First-principles data

W2MoS6 (#8) by PBE+D3(BJ) -> atomic volume 17.3 Å³ per atom
ordered Al0.5In0.5 (#123), Pb_In defect, 1 of 16 replaced by DFT (PBE) (remark: doubtful) -> energy of substitution 0.17 eV
NbWMo (Fmm2), (010) surface, 6.7 Å film by DFT (PBE) -> DOS near E_F (about ±0.2 eV) 1.014 states/eV per atom
ordered Hf0.75Zr0.25N (#65), neutral Hf_Zr defect, +0.75% equibiaxial strain in (001) ∥ cubic {110}, supercell size: 32 atoms by DFT (PBE) -> DOS near E_F (about ±0.4 eV) 0.293 states/eV per atom
Sc3AlIn2N6 (Cm) by DFT (r2SCAN) -> mean separation ⟨d⟩ between indium and its 6 closest neighbors 2.280 Å, mean separation ⟨d⟩ between aluminum and its 6 closest neighbors 2.159 Å
TaNbW5Mo (#160), neutral V_W defect (next to 1 Mo, 1 Nb, 3 Ta and 9 W), 32-atom supercell, referenced to the pure elements by LAK (remark: doubtful: it includes the strain energy of another functional's geometry) -> formation energy E_f 3.42 eV
NaCl-type magnesium selenide, (001) surface, 8.2 Å thin film by DFT (PBEsol) -> EA 3.54 eV
TaTiHf4Nb2Si8 (#65) by PET-OMAD-S (machine-learned potential) -> VRH shear modulus G 45.97 GPa, E_VRH 124.7 GPa, highest phonon frequency at q = 0 for the cell used in the calculation 369.7 cm-1, polycrystalline Poisson's ratio ν (Hill average) 0.356, speed of sound (longitudinal, polycrystalline) 4.875 km s⁻¹, isotropic aggregate V_S 2.303 km s⁻¹
InAuSb2 (#156), (11-20) surface, 6.4 Å thin film by DFT (PBEsol) -> EA 4.56 eV
MoSn2 (#180), (0001) surface, 4.9 Å thin film by PET-MAD-S 1.6+D3(BJ) (machine-learned potential) -> surface energy γ 1.55 J/m^2
Al4AsP2Sb (#25) by DFT (PBE) (remark: doubtful) -> static dielectric constant ε_0 11.7
MoSSe (#8), ultrathin sheet, 2-layer-thick film by HSE06@PBE -> computed band gap 1.66 eV [experiment: MoSSe (P3m1): optical gap 1.78 eV (film, 1 layer, 0 K, photoluminescence of the neutral exciton)]
TiMo3N4 (#187) by DFT (PBEsol) -> unit-cell parameter a 2.827 Å, lattice constant c 11.23 Å
ordered Mg0.4Zn0.6O (#160), Al_Zn defect (site 2 of 3), 1 of 9 replaced by DFT (PBE) -> unit-cell parameter a 3.269 Å, lattice constant c 39.85 Å, average distance from the impurity site to the 4 nearest atoms 1.818 Å, atomic volume change ΔΩ/Ω_0 -0.158 %
Mg3S2Se (C2/m), Br substituting for S, under +2% of biaxial strain in the (11-20) plane ({110} on the underlying cubic axes), 1 in 8 by PBE+D3(BJ) (remark: doubtful: it includes the strain energy of another functional's geometry) -> energy of substitution 1.85 eV
HInO2 (#31) by DFT (PBE) -> atomic volume 10.4 Å³ per atom [experiment: volume 9.80 Å³/atom (diffraction)]
Cd3SeTe2 (#119), (100) surface, 6.8 Å thin film by DFT (PBEsol) -> EA 3.95 eV
C15b ZrCu5 by DFT (PBE) -> DOS near E_F (about ±0.4 eV) 0.452 states/eV per atom
ordered NiSi0.5Ge0.5 (#26), (010) surface, 11.5 Å thin film by DFT (PBE) -> surface energy γ 1.91 J/m^2
Hg3Se2Te (#44), (010) surface, 20.4 Å thin film by DFT (PBE) -> surface energy γ 0.15 J/m^2
Ni2H (R-3m), (11-20) surface, 6.4 Å film by DFT (PBE) -> film thickness measured between the outermost atomic centers 5.088 Å, smallest interatomic separation 1.731 Å
ilmenite-type magnesium metagermanate, Ag_Mg defect, 1 of 8 replaced by DFT (PBE) -> energy of substitution 6.70 eV
InGaAlN3 (#156) by HSE06@PBE -> computed band gap 1.94 eV
Mg2GeSiN4 (Pc) by DFT (r2SCAN) -> unit-cell parameter a 5.077 Å, unit cell dimension b 6.531 Å, lattice constant c 5.376 Å, conventional unit cell angle β 90.04 deg
ThTe3 (P21/m), sheet, 1 layer by r²SCAN+rVV10 -> valence band maximum below the vacuum level 5.83 eV
1T-platinum(IV) selenide (#164) by PET-OMat-S (machine-learned potential) (remark: doubtful: it includes the strain energy of another functional's geometry) -> enthalpy of formation -0.38 eV/atom
ordered NbAs0.5P0.5 (#44), (010) surface, 3.4 Å thin film by DFT (PBE) (remark: doubtful: it includes the strain energy of another functional's geometry) -> surface energy γ 1.81 J/m^2
Ti2InC (#194) by DFT (PBEsol) -> enthalpy of formation -0.77 eV/atom
Ga5AlP3As3 (Pmm2), neutral As vacancy (site 3 of 3), 24-atom cell, from the pure elements by DFT (PBEsol) -> formation energy E_f 2.83 eV
orthorhombic palladium disulfide by rVV10 -> atomic volume 19.8 Å³ per atom [experiment: volume 18.99 Å³/atom (diffraction)]
carbon (C) (#166), neutral V_C defect (site 2 of 2), 36-site supercell by SCC-DFTB+LJ (tight binding) (remark: doubtful: the moment doesn't fit the electron count, so bands are partly filled on this k-mesh) -> total spin magnetic moment of the cell 1.548 Bohr magnetons, largest local spin magnetic moment μ_spin 0.390 Bohr magnetons
N-phase sodium metaniobate, (11-20) surface, 8.2 Å thin film by DFT (PBEsol) -> average nearest-neighbour interatomic distance 1.948 Å